Formula	Symmetry	System	Method	Remark	Result	experimental value
C26H10N4S4	P-1	-	r2SCAN+D3(BJ)	-	lattice parameter a 7.481 Å; cell parameter along the b axis 7.790 Å; c 9.193 Å; D_calc 1.643 g/cm3; mean nearest-neighbour (NN) spacing 1.239 Å	a = 7.523, b = 7.887, c = 9.25 Å (single crystal, single-crystal X-ray diffraction, on the paper's own axes)
Li2MgI4	Cmmm	-	HSE06 hybrid DFT	-	lattice parameter a 8.549 Å; cell parameter along the b axis 12.02 Å; c 4.201 Å; D_calc 4.201 g/cm3; mean nearest-neighbour (NN) spacing 2.942 Å	-
Ir-Co-Ni compound IrCo3Ni	Imm2	-1% biaxial strain in the (010) plane	DFT (PBEsol)	-	lattice parameter a 2.528 Å; cell parameter along the b axis 3.540 Å; c 12.35 Å; D_calc 12.85 g/cm3; mean nearest-neighbour (NN) spacing 2.400 Å; shortest Ni–neighbor distance in the first coordination shell 2.358 Å	-
ZrGeO4 (zirconium germanate)	I4_1/a	-1% biaxial strain in the (001) plane	r2SCAN meta-GGA	-	lattice parameter a 4.830 Å; c 10.69 Å; D_calc 6.071 g/cm3; mean nearest-neighbour (NN) spacing 1.828 Å; shortest Zr–neighbor distance in the first coordination shell 2.127 Å; maximum first-shell bond length around zirconium 2.281 Å	unstrained ZrGeO4 (scheelite, I41/a): a = 4.871, c = 10.57 Å
Rh-Sn compound RhSn2	Fddd	-	r2SCAN meta-GGA	-	lattice parameter a 5.340 Å; cell parameter along the b axis 10.29 Å; c 17.58 Å; D_calc 9.360 g/cm3; mean nearest-neighbour (NN) spacing 2.718 Å; shortest distance between rhodium and a neighbouring atom 2.687 Å	RhSn2 (CoGe2 type): density = 9.39 g/cm³ (low-temperature form)
Ta3Mo5	Imm2	-	r2SCAN meta-GGA	-	lattice parameter a 3.204 Å; cell parameter along the b axis 4.522 Å; c 18.16 Å; D_calc 12.91 g/cm3; mean nearest-neighbour (NN) spacing 2.738 Å; shortest Ta–neighbor distance in the first coordination shell 2.723 Å	-
Sc-Ru-Pd compound Sc4Ru3Pd	P4/mmm	-	r2SCAN meta-GGA	-	lattice parameter a 4.550 Å; c 6.438 Å; D_calc 7.343 g/cm3; mean nearest-neighbour (NN) spacing 2.773 Å	-
SnCdTeSe	P4/mmm	at 3 GPa	r2SCAN meta-GGA	-	lattice parameter a 4.240 Å; c 5.841 Å; D_calc 6.920 g/cm3; mean nearest-neighbour (NN) spacing 2.920 Å; shortest Cd–neighbor distance in the first coordination shell 2.920 Å; maximum first-shell bond length around cadmium 2.998 Å	-
ordered W1.5Mo0.5Si	Fmm2	-	r2SCAN meta-GGA	-	lattice parameter a 4.902 Å; cell parameter along the b axis 8.406 Å; c 8.412 Å; D_calc 13.48 g/cm3; mean nearest-neighbour (NN) spacing 2.517 Å; shortest W–neighbor distance in the first coordination shell 2.549 Å	-
C54 titanium digermanide	Fddd	+1% uniaxial strain along [100]	r2SCAN meta-GGA	-	lattice parameter a 5.095 Å; cell parameter along the b axis 8.623 Å; c 8.710 Å; D_calc 6.703 g/cm3; mean nearest-neighbour (NN) spacing 2.617 Å; shortest Ge–neighbor distance in the first coordination shell 2.617 Å	TiGe2 (Fddd): a = 8.611, b = 5.031, c = 8.789 Å (powder XRD, on the paper's own axes); unstrained TiGe2 (TiSi2 type, Fddd): density = 6.69 g/cm³ (X-ray)
vanadium tin selenide (VSn2Se6)	C2/m	+2% uniaxial strain along [010]	r2SCAN+D3(BJ)	-	lattice parameter a 19.68 Å; cell parameter along the b axis 3.779 Å; c 5.889 Å; D_calc 5.778 g/cm3; mean nearest-neighbour (NN) spacing 2.616 Å; shortest V–neighbor distance in the first coordination shell 2.535 Å	-
Sn2H2Cl4	P2_1/c	-1% biaxial strain in the (001) plane	r2SCAN+rVV10	-	lattice parameter a 7.459 Å; cell parameter along the b axis 6.120 Å; c 8.950 Å; D_calc 3.235 g/cm3; mean nearest-neighbour (NN) spacing 2.022 Å; shortest Cl–neighbor distance in the first coordination shell 2.335 Å	-
indium lead fluoride (In2PbF4)	I4/mmm	-	rev-vdW-DF2	-	lattice parameter a 4.137 Å; c 15.91 Å; D_calc 6.252 g/cm3; mean nearest-neighbour (NN) spacing 2.493 Å	-
Ti3Nb3Ge2Si	P-62m	-	r2SCAN meta-GGA	-	lattice parameter a 6.840 Å; c 3.606 Å; D_calc 6.769 g/cm3; mean nearest-neighbour (NN) spacing 2.599 Å	-
Cu4As6N12O	I-43m	at 6 GPa	r2SCAN meta-GGA	-	lattice parameter a 8.271 Å; D_calc 5.211 g/cm3; mean nearest-neighbour (NN) spacing 1.818 Å; shortest N–neighbor distance in the first coordination shell 1.774 Å; maximum first-shell bond length around nitrogen 1.992 Å; relative change in volume ΔV/V0 -4.176 %	-
Pb2Cd3SeTe4	Cm	-	r2SCAN meta-GGA	-	lattice parameter a 16.28 Å; cell parameter along the b axis 4.589 Å; c 11.38 Å; D_calc 5.964 g/cm3; mean nearest-neighbour (NN) spacing 2.831 Å; angle β between the conventional lattice vectors a and c 118.6 °	-
C2N2Se	Cmce	-	HSE06+D3	-	lattice parameter a 8.888 Å; cell parameter along the b axis 7.190 Å; c 13.31 Å; D_calc 2.047 g/cm3; mean nearest-neighbour (NN) spacing 1.294 Å	-
W2Re3S6Se4	Cm	at 2 GPa	r2SCAN+D3(BJ)	-	lattice parameter a 15.43 Å; cell parameter along the b axis 3.152 Å; c 11.22 Å; D_calc 8.747 g/cm3; mean nearest-neighbour (NN) spacing 2.407 Å; shortest Se–neighbor distance in the first coordination shell 2.455 Å	-
iron cobalt silicide (FeCo3Si2)	C2/m	at 2.5 GPa	DFT (PBEsol)	-	lattice parameter a 6.593 Å; cell parameter along the b axis 3.925 Å; c 4.842 Å; D_calc 7.665 g/cm3; mean nearest-neighbour (NN) spacing 2.300 Å; shortest Co–neighbor distance in the first coordination shell 2.243 Å	-
ordered Al0.25In0.75Br3	C2	+0.8% biaxial strain in the (100) plane	HSE06+D3	-	lattice parameter a 13.23 Å; cell parameter along the b axis 11.69 Å; c 6.738 Å; D_calc 4.308 g/cm3; mean nearest-neighbour (NN) spacing 2.611 Å; shortest In–neighbor distance in the first coordination shell 2.680 Å	-
strontium bismuth oxide (Sr7Bi3O2)	I4/mmm	-	DFT (PBEsol)	-	lattice parameter a 4.991 Å; c 28.34 Å; D_calc 5.984 g/cm3; mean nearest-neighbour (NN) spacing 2.852 Å	-
manganese iridium oxide (MnIrO4)	P2/m	-1% biaxial strain in the (100) plane	r2SCAN+rVV10	doubtful	lattice parameter a 4.679 Å; cell parameter along the b axis 2.966 Å; c 5.095 Å; D_calc 7.833 g/cm3; mean nearest-neighbour (NN) spacing 1.925 Å; shortest Mn–neighbor distance in the first coordination shell 1.901 Å	-
SrCaIrAuIn4	P1	-1% biaxial strain in the (001) plane	r2SCAN meta-GGA	-	lattice parameter a 5.806 Å; cell parameter along the b axis 8.545 Å; c 9.121 Å; D_calc 8.537 g/cm3; mean nearest-neighbour (NN) spacing 2.841 Å; shortest Sr–neighbor distance in the first coordination shell 3.046 Å	-
HfRhGe	Pnma	-	r2SCAN meta-GGA	-	lattice parameter a 6.547 Å; cell parameter along the b axis 3.965 Å; c 7.557 Å; D_calc 11.99 g/cm3; mean nearest-neighbour (NN) spacing 2.590 Å	-